DFT results

PBE0@PBE run on Sn3SiO8 [Immm] finished: calculated electronic band gap = 3.64 eV
DFT-PBEsol run on C15 ZrV2, +1.2% isotropic strain within the (001) plane finished: cell volume per atom = 16.0 Å³/atom [measured: unstrained ZrV2 (Fd-3m): volume 17.23 Å³/atom (diffraction)]
r2SCAN+D3(BJ) run on SbB6N7 [Fmm2] finished: calculated electronic band gap = 0.00 eV
DFT-PBEsol run on InGa5P3Sb3 [Cm] finished: cell volume per atom = 24.9 Å³/atom